Simulation summary

We ran DFT-PBEsol on TiRuO4 (P21/c) (at 2.5 GPa) and found that its density of states within about 0.4 eV of the Fermi level is 0.644 states/eV per atom, its spin polarisation near the Fermi level is -12.11 % and its largest spin moment on one atom is 0.308 μB.
When C14 Laves phase TiFe2 (P63/mmc) is calculated with DFT-PBE (remark: doubtful), the density of states within about 0.4 eV of the Fermi level is 1.136 states/eV per atom, the spin polarisation near the Fermi level is -8.34 % and the largest spin moment on one atom is 1.671 μB. Experiment gives TiFe2 (P63/mmc) an ordered moment of 1.4 μB (for Fe, the largest, on the 6h site, at 4 K).
We ran DFT (r2SCAN) on Sc3Co2Ge3 (Cmcm) (+2% biaxial strain in the (001) plane) and found that its density of states within about 0.4 eV of the Fermi level is 0.624 states/eV per atom, its energy relative to the unstrained cell is 8.664 meV/atom and its mean in-plane stress, positive in tension is 4.282 GPa.
When Si6CGe5 (P3m1) (at 6 GPa) is calculated with DFT-PBEsol, the density of states within about 0.4 eV of the Fermi level is 0.090 states/eV per atom.
We ran DFT-PBEsol on CuO2 (Fd-3m) (-2% biaxial strain in the (001) plane) and found that its density of states within about 0.4 eV of the Fermi level is 1.042 states/eV per atom and its largest spin moment on one atom is 0.000 μB.
When HfWTi2O8 (Cmm2) is calculated with SCAN (remark: doubtful: the average over energy may be far from the value at the Fermi level itself, and can even change the other way), the density of states within about 0.4 eV of the Fermi level is 0.271 states/eV per atom and the spin polarisation near the Fermi level is 68.53 %.
When GeSi2C2Sn (P3m1) (+0.75% biaxial strain in the (0001) plane) is calculated with PBE+rVV10L, the density of states within about 0.4 eV of the Fermi level is 0.107 states/eV per atom.
We ran DFT-PBEsol on Ag2CuSn (Pm) (+0.8% uniaxial strain along [010]) and found that its density of states within about 0.4 eV of the Fermi level is 0.260 states/eV per atom.
We ran optB88-vdW on HfZr3Si8 (Amm2) and found that its density of states within about 0.4 eV of the Fermi level is 0.251 states/eV per atom.
When Mg3Cu2O4Cl2 (I4/mmm) (at 3 GPa) is calculated with revTPSS, the density of states within about 0.4 eV of the Fermi level is 0.143 states/eV per atom.
When Au2Bi2SnSb (Pmm2) is calculated with DFT-PBEsol, the density of states within about 0.4 eV of the Fermi level is 0.350 states/eV per atom.
When MgCr4S8 (R3m) (+1.5% uniaxial strain along [11-20]) is calculated with DFT-PBE (remark: doubtful: the average over energy may be far from the value at the Fermi level itself, and can even change the other way), the density of states within about 0.4 eV of the Fermi level is 0.390 states/eV per atom.